Simulation summary

formula; symmetry; case; method; remark; theoretical band gap [eV]; experimental value
rhombohedral BiSbSeTe2; R3m; 2D slab, 3-layer; PBE+D3; -; 0.31; -
Zn2PBr; P3m1; sheet, 2 layers; DFT (LDA); -; 0.00; -
tetragonal Ca4P2O(100) surface; I4/mmm; d_slab = 8.9 Å; DFT-HSE06; -; 1.33; -
PbSnSSe; -; 2D slab; rSCAN; -; 1.31; -
tetragonal FeLiAs(100) surface; P4/nmm; d_slab = 5.6 Å; DFT-PBE; doubtful; 0.00; -
BaSr5GaBiO2; P4/mmm; -; DFT-PBE; -; 0.00; -
TlAlPAs; Pm; (010) surface, 14.6 Å film; HSE06+D3(BJ); -; 1.30; -
RbAuI3; C2/m; (100) surface, 11.7 Å film; HSE06@PBE; -; 1.24; bulk RbAuI3 (distorted double perovskite, monoclinic, C2/m): band gap = 1.11 eV (powder absorption spectroscopy)
trigonal ordered Si0.75Ge0.25O2; P3m1; -; DFT-PBE; -; 4.59; -
tetragonal Al2InSb3(100) surface; I-4m2; d_slab = 11.1 Å; r²SCAN+D4; -; 0.80; -
rhombohedral NbTiCN(11-20) surface; R3m; d_slab = 7.7 Å; DFT-PBE; -; 0.00; -
rhombohedral LiAg; R-3m; -; PBE+D3(BJ); -; 0.00; -
rhombohedral CrCl3; R-3; sheet, 1 layer; LAK; -; 2.83; CrCl3 (2D monolayer of edge-sharing CrCl6 octahedra, R-3): band gap = 2.68 eV (monolayer, film, 4.3 K, scanning tunnelling spectroscopy)
rhombohedral ordered Cs2Na0.5Li0.5CoF6; R3m; -; PBE0; -; 3.20; -
ZrO2; Pnma; (010) surface, 6.8 Å film; AM05; -; 3.50; bulk ZrO2 (phase not stated): band gap = 5.8 eV
tetragonal ordered Mg2Si0.5Ge0.5(101) surface; P4/mmm; d_slab = 14.5 Å; HSE03; -; 0.61; -